First-principles data

Formula, Symmetry, Method, Remark, Result, experiment
hexagonal RbScO2, "P63/mmc, no. 194", DFT-HSE06, -, calculated E_g^dir 5.56 eV, -
monoclinic LuZn3Hf3F21, "C2/c, no. 15", DFT-r2SCAN, -, calculated E_g^dir 6.53 eV, -
Ag2SiO3, P21/c, DFT-HSE06, -, calculated E_g^dir 2.12 eV, -
orthorhombic rubidium metatitanate, "Cmce, no. 64", r2SCAN+U, -, calculated E_g^dir 4.57 eV, -
HgGe5Si2SbAs, P3m1, DFT-HSE06, -, calculated E_g^dir 0.54 eV, -
rhombohedral Ga2Cr3O12, "R-3, no. 148", DFT-HSE06, -, calculated E_g^dir 3.70 eV, -
tetragonal Hg2SnSe4, "I-4, no. 82", r2SCAN+rVV10, -, calculated E_g^dir 0.54 eV, -
tetragonal Pt2ThSe4, "I41/a, no. 88", r2SCAN+D4, -, calculated E_g^dir 1.15 eV, -
rhombohedral molybdenum ditelluride, "R3m, no. 160", HSE06+D3, -, calculated E_g^dir 1.66 eV; calculated E_g^SOC 0.88 eV; density ρ 8.43 g cm⁻³; decomposition energy (negative if stable) 8 meV per atom, "MoTe2 (2H (α), P63/mmc): density 7.8 g/cm³; MoTe2 (P63/mmc): band gap 1.0 eV (single crystal, resistivity versus temperature); MoTe2 (P63/mmc): smallest direct gap 1.03 eV (room-temperature photoluminescence)"
monoclinic KTl2LaS3, "P21/m, no. 11", DFT-HSE06, -, calculated E_g^dir 2.40 eV, -
Heusler Ru2TiSn, Fm-3m, DFT-HSE06, -, calculated E_g^dir 0.72 eV, -
B1 potassium hydride, -, DFT-HSE06, -, calculated E_g^dir 4.50 eV, -
NaSnF3, Pnma, DFT-HSE06, -, calculated E_g^dir 4.98 eV, -
orthorhombic InAlF4, "Imma, no. 74", DFT-HSE06, -, calculated E_g^dir 1.91 eV, -
Cu2AgSnP7, P21/m, DFT-HSE06, -, calculated E_g^dir 1.32 eV; density ρ 4.63 g cm⁻³; decomposition energy (negative if stable) 26 meV per atom, -
Na2MgH4, I4/mmm, DFT-HSE06, -, calculated E_g^dir 5.04 eV; density ρ 1.43 g cm⁻³; decomposition energy (negative if stable) 16 meV per atom, -
orthorhombic strontium orthosilicate, -, DFT-HSE06, -, calculated E_g^dir 6.24 eV, -
trigonal MnAl2Sb2Te, "P3m1, no. 156", DFT-HSE06, -, calculated E_g^dir 1.97 eV, -
cubic CsCuTeS3, "P213, no. 198", r2SCAN+rVV10, -, calculated E_g^dir 2.03 eV, -
orthorhombic oxygen difluoride, "Aea2, no. 41", HSEsol, -, calculated E_g^dir 6.43 eV; density ρ 1.46 g cm⁻³; decomposition energy (negative if stable) 45 meV per atom, -
monoclinic LiAlGe2Si5As2, "C2/m, no. 12", DFT-HSE06, -, calculated E_g^dir 1.11 eV, -
rhombohedral GaAlN2, "R3m, no. 160", DFT-HSE06, -, calculated E_g^dir 4.01 eV; calculated E_g^SOC 4.00 eV, -
orthorhombic MgCdSb4, "C2221, no. 20", DFT-HSE06, -, calculated E_g^dir 0.55 eV, -
NO2F, Cmcm, DFT-HSE06, -, calculated E_g^dir 6.72 eV, -
orthorhombic strontium metaborate, "Pbcn, no. 60", DFT-HSE06, -, calculated E_g^dir 6.93 eV, -
Rh2Sn3S3, R-3, DFT-HSE06, -, calculated E_g^dir 1.10 eV, -
BaIn4Se7, Pc, HSEsol, -, calculated E_g^dir 2.10 eV; calculated E_g^SOC 2.01 eV; density ρ 5.28 g cm⁻³; decomposition energy (negative if stable) 37 meV per atom, -
orthorhombic CdZnTeBr2, "Imm2, no. 44", DFT-HSE06, -, calculated E_g^dir 2.29 eV, -
monoclinic NaPrP2S6, "P21/c, no. 14", DFT-HSE06, 4f levels left out, calculated E_g^dir 3.88 eV, -
tetragonal KYTe4, "P4/nbm, no. 125", DFT-HSE06, -, calculated E_g^dir 1.61 eV, -
hexagonal CsBaSb, "P-62m, no. 189", DFT-HSE06, -, calculated E_g^dir 0.99 eV; calculated E_g^SOC 0.95 eV, -
orthorhombic CuBe3BS5, "C2221, no. 20", DFT-HSE06, -, calculated E_g^dir 3.53 eV, -